Calculated properties

At the PBEsol level, Cs2Rb2Au7Sn2 in R3m shows an E_form of -0.3 eV atom⁻¹.

At the PET-OMat-S (machine-learned potential) level, C14 Al2Hf shows an E_form of -0.4 eV atom⁻¹.

According to r²SCAN+rVV10, In6Al5GaS6Se6 in P31m (remark: doubtful: it includes the strain energy of another functional's geometry) has an E_form of -0.8 eV atom⁻¹.

As measured, SiC (cubic, F-43m) has a formation enthalpy of -66.9 kJ/mol (298 K). At the r2SCAN level, 2H-SiC in P63mc shows an E_form of -0.4 eV atom⁻¹.

According to PBEsol, GaInPSb in R3m, #160 (remark: doubtful: it includes the strain energy of another functional's geometry) has an E_form of 0.0 eV atom⁻¹.

At the PBE level, Pt3Pd3SiGe2 in Pm, #6 (remark: doubtful: it includes the strain energy of another functional's geometry) shows an E_form of -0.5 eV atom⁻¹.

Experimentally, ZnS (F-43m) has a formation enthalpy of -206 kJ/mol, or -1.07 eV/atom (298 K, thermochemical tables). At the PBE level, 9R-ZnS (remark: doubtful: it includes the strain energy of another functional's geometry) shows an E_form of -0.8 eV atom⁻¹.

In experiments on TiHfO4 (orthorhombic alpha-PbO2 type, disordered, Pbcn), the formation enthalpy is -2034 kJ/mol, or -3.513 eV/atom (powder, 298 K, oxide-melt solution calorimetry with tabulated oxide enthalpies). According to PBE, TiHfO4 in Pmc21, #26 (remark: doubtful: it includes the strain energy of another functional's geometry) has an E_form of -3.1 eV atom⁻¹.

According to PBE, a sheet of MoWTe4 has an E_form of -0.1 eV atom⁻¹.

According to PET-OMat-S (machine-learned potential), rock-salt YS in Fm-3m has an E_form of -2.0 eV atom⁻¹.

At the MACE-MPA-0 (machine-learned potential) level, ZnPtZr4 in C2/m, #12 shows an E_form of -0.5 eV atom⁻¹.

According to PBEsol, Pd3Mg2O8 in P63mc, #186 has an E_form of -1.2 eV atom⁻¹.

At the PBE+D3(BJ) level, ReWS2Te2 in Pm, #6 shows an E_form of -0.3 eV atom⁻¹.

According to r2SCAN, CuAu7 in Fm-3m has an E_form of 0.0 eV atom⁻¹.

According to LAK, Hf3SrBa2O9 in Cmmm, #65 (remark: doubtful: it includes the strain energy of another functional's geometry) has an E_form of -3.8 eV atom⁻¹.

According to PET-MAD-S 1.6 (machine-learned potential), L11 AgPt in R-3m, #166 has an E_form of -0.1 eV atom⁻¹.